{"formula": "tetragonal LiRbS", "sg": "P4/nmm", "xc": "PBEsol", "calculated lowest direct band-gap energy E_dir [eV]": 2.936}
{"formula": "cubic Ba2MgTeO6", "sg": "Fm-3m", "xc": "PBE", "VRH shear modulus G [GPa]": 70.50, "Young's modulus (Voigt–Reuss–Hill average) [GPa]": 174.9, "second-order elastic constant C11 [GPa]": 177.8, "second-order elastic constant C12 [GPa]": 79.81, "second-order elastic constant C44 [GPa]": 89.99}
{"formula": "cubic GaMnPt2", "sg": "Fm-3m", "xc": "r2SCAN", "near-Fermi-level density of states (DOS, window half-width ≈ 0.2 eV) [states/eV per atom]": 0.434, "Fermi-surface average of v_F [10⁵ m/s]": 7.672, "near-E_F spin polarization [%]": -15.65, "maximum local spin moment [μB]": 3.893}
{"formula": "FeNiB2", "sg": "I-4m2", "case": "-3.6% biaxial strain in the (001) plane, other dimensions held", "xc": "PBE", "near-Fermi-level density of states (DOS, window half-width ≈ 0.2 eV) [states/eV per atom]": 0.575, "near-E_F spin polarization [%]": -32.82, "maximum local spin moment [μB]": 0.998, "elastic strain energy [meV/atom]": 43.96, "mean biaxial stress (tension positive) [GPa]": -26.52}
{"formula": "orthorhombic lead zirconate titanate 50/50", "sg": "Amm2", "xc": "PW91", "orientationally averaged effective hole mass (harmonic average) [m₀]": 0.598}
{"formula": "orthorhombic AlB3P4", "sg": "Imm2", "xc": "MACE-MPA-0 (machine-learned potential)", "remark": "doubtful: it includes the strain energy of another functional's geometry", "E_form [eV per atom]": 0.19}
{"formula": "CdGa2SiO6", "sg": "P-6m2", "xc": "SevenNet-l3i5 (machine-learned potential)", "lowest q = 0 optical phonon frequency ν_opt (minus sign if imaginary) [1/cm]": -276.9}
{"formula": "monoclinic Mo5TiN6", "sg": "C2/m", "xc": "PET-OMAD-S (machine-learned potential)", "remark": "without LO-TO splitting", "highest phonon wavenumber at q = 0 (without LO–TO splitting) [1/cm]": 630}
{"formula": "monoclinic GeSiO4", "sg": "C2", "case": "-1.5% [100] uniaxial strain", "xc": "PBE", "unit-cell edge length a [Å]": 8.906, "lattice parameter b [Å]": 5.061, "lattice parameter c [Å]": 9.072, "density [g cm⁻³]": 2.880, "mean nearest-neighbour distance [Å]": 1.677, "minimum first-shell distance around Si [Å]": 1.644}
{"formula": "Cs2Pb2Cl3Br3", "sg": "Pmm2", "xc": "PBEsol", "calculated lowest direct band-gap energy E_dir [eV]": 1.690, "experiment": "CsPbBr1.5Cl1.5 (alloy, Pnma): band gap = 2.6 eV (diffuse reflectance)"}
{"formula": "monoclinic HfZrSiPd", "sg": "Pm", "xc": "rev-vdW-DF2", "near-Fermi-level density of states (DOS, window half-width ≈ 0.2 eV) [states/eV per atom]": 0.719}
{"formula": "orthorhombic zirconium titanate", "sg": "Cmmm", "case": "-0.5% (001) biaxial strain", "xc": "rigid-ion Morse (force field)", "atomic volume [Å³/atom]": 11.5}